## YScN2 [C2/m], (010) surface, 9.9 Å film
PBEsol results
calculated lowest direct bandgap: 0.682 eV

## Ni2In3 [P-3m1, No. 164], Ru incorporated on the In sublattice (Ru_In) (11-fold site), 1-in-18 replacement
WC results
remark: doubtful: it includes the strain energy of another functional's geometry
substitution energy E_sub: 1.63 eV

## SrYCuS3 [P21/m, No. 11], neutral S vacancy (V_S) (next to 2 Sr and 3 Y), periodic cell with 36 atoms
r²SCAN results
average nearest-neighbor outward relaxation at the defect site: -0.008 Å
displacement d_max of the most displaced host atom: 0.023 Å

## WSi [P4/nmm], (101) surface, 11.0 Å film
HSE06 results
remark: doubtful: it includes the strain energy of another functional's geometry
surface energy per unit area: 2.85 J/m^2

## CdCl2-type CoCl2, 2D slab, 1-layer
HSE06 results
calculated energy gap: 4.13 eV
observed: CoCl2 (R-3m): band gap 3.9 eV (film, 1 layer, scanning tunnelling spectroscopy at low temperature)

## In4P3Sb (11-20) [R3m, No. 160], 6.4 Å thick film
SCAN+rVV10 results
electron affinity χ: 4.51 eV

## Co2Cu3AgAl4 [Amm2, No. 38]
r²SCAN results
remark: doubtful: the cells may differ in a second way, such as a distortion that only some of them made, so their differences needn't come from the stated change
energy relative to the composition-weighted average of CoCu2Al2 and CoAg2Al2 in their I4/mmm forms: 23.91 meV atom⁻¹

## GaAlSeS [P-3m1, No. 164]
MACE-MPA-0+D3(BJ) (machine-learned potential) results
mean atomic volume: 23.0 A^3/atom